First-principles data

## C (Fd-3m)
HSE06 results
calculated widest gap near the Fermi level: 5.338 eV
calculated gap between filled and empty levels: 5.338 eV
experiment: band gap = 5.4 eV (diamond, 298 K)

## ZrS (I41md), Ti substituting for Zr, 1 in 18
HSE06 results
remark: doubtful: the k-points may have missed a band edge, or a crossing of bands
calculated widest gap near the Fermi level: 0.362 eV
calculated gap between filled and empty levels: 0.362 eV
experiment: undoped ZrS (NaCl type, Fm-3m): band gap = 0 eV (a metal, no gap)

## RbSb (P212121), substitutional bismuth impurity at the antimony site (7-fold site), on 1 of 16 sublattice sites
vdW-DF3-opt1 results
calculated widest gap near the Fermi level: 0.579 eV
calculated gap between filled and empty levels: 0.579 eV
experiment: undoped RbSb (P212121): band gap = 0.88 eV

## Na2ZnO2 (P21/c), substitutional lithium impurity at the sodium site (site 1 of 2), on 1 of 16 sublattice sites
optB86b-vdW results
calculated widest gap near the Fermi level: 1.620 eV
calculated gap between filled and empty levels: 1.620 eV

## Li4SrAs2 (R-3m)
r2SCAN results
calculated widest gap near the Fermi level: 1.292 eV
calculated gap between filled and empty levels: 1.292 eV

## SrSnO3 (R-3c)
r2SCAN+rVV10 results
calculated widest gap near the Fermi level: 2.648 eV
calculated gap between filled and empty levels: 2.648 eV
experiment: SrSnO3 (Pnma): optical gap = 3.88 eV (298 K, direct allowed transition, undoped, UV-visible absorption)

## wurtzite aluminium nitride (P63mc), substitutional lithium impurity at the aluminum site, on 1 of 36 sublattice sites
HSE06 results
calculated widest gap near the Fermi level: 4.056 eV
calculated gap between filled and empty levels: 0.000 eV
net spin moment of the cell: 2 μB
largest spin moment on one atom: 0.453 μB
experiment: undoped AlN (2H, P63mc): band gap = 6.2 eV (direct)

## CsNiC2N2Br (I4/mmm), neutral nitrogen-site vacancy, simulation box of 28 atoms
DSH results
calculated widest gap near the Fermi level: 3.422 eV
calculated gap between filled and empty levels: 3.422 eV
net spin moment of the cell: 5 μB
largest spin moment on one atom: 1.809 μB

## 3R-silver indium oxide, substitutional iron impurity at the indium site, 25% Fe-doped
TPSS results
calculated widest gap near the Fermi level: 0.279 eV
calculated gap between filled and empty levels: 0.279 eV
experiment: AgInO2 (R-3m): optical gap = 2.1 eV (from a Tauc plot, at an unstated temperature, by diffuse reflectance, on a powder)

## scheelite lutetium vanadate, substitutional copper impurity at the vanadium site, on 1 of 4 sublattice sites
WC results
calculated widest gap near the Fermi level: 1.791 eV
calculated gap between filled and empty levels: 0.145 eV
experiment: undoped LuVO4 (I41/amd): band gap = 3.87 eV (luminescence excitation spectra)

## orthorhombic Sb2Se3 (Pnma)
HSE06 results
calculated widest gap near the Fermi level: 1.377 eV
calculated gap between filled and empty levels: 1.377 eV
experiment: band gap = 1.18 eV (298 K)

## Zn4SeTe3 (P-43m), P substituting for Se, 1 in 4
HSE06 results
calculated widest gap near the Fermi level: 1.975 eV
calculated gap between filled and empty levels: 0.000 eV